{"compound": "magnetite (Fe3O4)", "space_group": "Fd-3m", "experiment": "shear modulus 60.3 GPa (magnetite, inverse spinel, single crystal, Voigt-Reuss-Hill average from single-crystal constants, GHz ultrasonic interferometry), Young's modulus 219 GPa (magnetite), Poisson's ratio 0.263 (cubic, 293 K, polycrystal average from single-crystal data), C11 275 GPa (magnetite, spinel, single crystal, 298 K), C12 104 GPa (magnetite, spinel, single crystal, 298 K)", "method": "rVV10", "G_iso [GPa]": 53.2, "aggregate Young's modulus [GPa]": 144, "isotropic Poisson ratio ν": 0.359, "second-order elastic constant C11 [GPa]": 231, "second-order elastic constant C12 [GPa]": 140, "second-order elastic constant C13 [GPa]": 140}
{"compound": "LiN3", "space_group": "C2/m", "method": "GGA-PBE", "volume [Å³/atom]": 11.4}
{"compound": "CsCl-type CoHf", "experiment": "formation enthalpy -85.7 kJ/mol, or -0.444 eV per atom (by direct synthesis calorimetry)", "method": "PBE+D3", "ΔHf [eV per atom]": -0.39}
{"compound": "B1 CsH", "experiment": "volume 32.40 Å³/atom (diffraction)", "method": "HSEsol", "volume [Å³/atom]": 30.8}
{"compound": "C14 HfAl2", "space_group": "P63/mmc", "experiment": "a = 5.241, c = 8.674 Å (powder X-ray diffraction)", "method": "r2SCAN0", "unit cell dimension a [Å]": 5.235, "cell length c [Å]": 8.614}
{"compound": "phenakite-type BeF4Li2", "experiment": "a = 13.29, c = 8.91 Å (diffraction)", "method": "r²SCAN", "unit cell dimension a [Å]": 13.278, "cell length c [Å]": 8.876}
{"compound": "orthorhombic InO4V", "system": "on the r2SCAN structure", "method": "HSE", "computed minimum vertical gap between the valence and conduction bands [eV]": 4.71}
{"compound": "NaSi3BO8", "space_group": "P-1", "experiment": "a = 7.839, b = 12.373, c = 6.807 Å (triclinic feldspar, B ordered in T1o, single crystal, 300 K, C-1 setting, single-crystal X-ray diffraction, on the paper's own axes)", "method": "BEEF-vdW", "unit cell dimension a [Å]": 6.886, "b [Å]": 7.282, "cell length c [Å]": 7.520, "lattice angle α [°]": 115.29, "∠(a, c) [°]": 100.83, "angle between the a and b axes [°]": 106.62}
{"compound": "B5BaKO9", "space_group": "P21/c", "system": "on the r2SCAN structure", "method": "G0W0 and the Bethe-Salpeter equation, for the lowest exciton, which may be dark or indirect", "computed optical band gap energy [eV]": 6.78}
{"compound": "AgI2O8V", "space_group": "Pccn", "method": "GGA-PBEsol", "unit cell dimension a [Å]": 10.483, "b [Å]": 17.894, "cell length c [Å]": 13.927}
{"compound": "L12 Rh3Zr", "method": "RPBE", "G_iso [GPa]": 106, "aggregate Young's modulus [GPa]": 271, "isotropic Poisson ratio ν": 0.272, "second-order elastic constant C11 [GPa]": 298, "second-order elastic constant C12 [GPa]": 148, "second-order elastic constant C13 [GPa]": 148}
{"compound": "KCu4AsS4", "space_group": "P21", "experiment": "volume 19.65 Å³/atom (293 K, diffraction)", "method": "vdW-DF2", "remark": "it relaxed far from the starting structure", "volume [Å³/atom]": 22.7}